Calculated properties

| Crystal | Space group | Theory | Heat of formation [eV/atom] | expt. |
|---|---|---|---|---|
| FeSi-type PdGa | - | DFT (r2SCAN) | -0.66 | formation enthalpy = -143 kJ/mol (give or take 0.024, by high-temperature direct synthesis calorimetry) |
| BaAlBO<sub>4</sub> | R3 | DFT (PBEsol) | -2.91 | - |
| Rb2CuAuBr6 | C2/m | hybrid DFT (HSE06) | -0.99 | - |
| LiTi<sub>5</sub>Ga<sub>3</sub> | P6<sub>3</sub>/mcm | DFT (r2SCAN) | -0.41 | - |
| CsTl<sub>4</sub>BrCl<sub>4</sub> | P-3m1 | DFT (r2SCAN) | -1.32 | - |
| CsAuAsSe<sub>3</sub> | C2/m | r2SCAN+rVV10 | -0.51 | - |
| AgRuO<sub>3</sub> | Fd-3m | DFT (r2SCAN) | -0.76 | - |
| KAuTe | P6<sub>3</sub>/mmc | hybrid DFT (HSE06) | -0.75 | - |
| Ta<sub>3</sub>Co<sub>2</sub>B<sub>3</sub>Te | C2/m | r2SCAN+rVV10 | -0.56 | - |
| B<sub>4</sub>O<sub>5</sub>F<sub>2</sub> | Pnma | DFT (r2SCAN) | -2.66 | - |
| CsMnF<sub>4</sub> | R-3 | r2SCAN+U+rVV10 | -2.91 | - |
| Cu<sub>4</sub>IBr<sub>3</sub> | Amm2 | r2SCAN+rVV10 | -0.25 | - |
| VMo<sub>3</sub>N<sub>4</sub> | P6<sub>3</sub>mc | DFT (PBE) | -0.55 | - |
| HfZrSi4 | Amm2 | DFT (r2SCAN) | -0.61 | - |
| Ti<sub>2</sub>TaO<sub>6</sub> | C2/m | r2SCAN+U | -3.21 | - |
| DyAuIn | P-62m | DFT (PBE) | -0.76 | - |
| FeRuIr | Amm2 | DFT (r2SCAN) | -0.02 | - |
| Yb<sub>3</sub>InF | Pm-3m | DFT (r2SCAN) | -1.37 | - |
| CsTaB<sub>2</sub>O<sub>6</sub> | P-1 | DFT (r2SCAN) | -2.74 | - |
| Ca7La | Im-3m | DFT (r2SCAN) | 0.05 | - |
| wurtz-stannite Li<sub>2</sub>CdSiS<sub>4</sub> | - | DFT (r2SCAN) | -1.14 | - |
| La<sub>5</sub>Sn<sub>4</sub> | P6<sub>3</sub>/mcm | DFT (PBE) | -0.74 | - |
| CsGeIBr2 | P4/mmm | r2SCAN+rVV10 | -1.12 | - |
| Li<sub>2</sub>MgSi | P6<sub>3</sub>mc | DFT (r2SCAN) | -0.28 | - |
| MnOF<sub>2</sub>·2H<sub>2</sub>O | C2/m | r2SCAN+rVV10 | -1.60 | - |
| NiSeS | Pc | r2SCAN+rVV10 | -0.29 | - |
| SrRu<sub>6</sub>As<sub>4</sub> | P-6m2 | DFT (PBE) | -0.31 | - |
| K2NiPdF6 | P4/mmm | r2SCAN+U | -2.39 | - |
| V<sub>2</sub>AlB<sub>6</sub> | R-3m | DFT (r2SCAN) | -0.53 | - |
| MnFe2P | Fm-3m | DFT (PBE) | -0.24 | - |
| RbY<sub>4</sub>Se<sub>4</sub> | I4/mmm | DFT (r2SCAN) | -1.72 | - |
| CdTe | Pm-3n | DFT (PBE) | -0.38 | CdTe (zincblende, F-43m): formation enthalpy = -22.1 kcal/mol |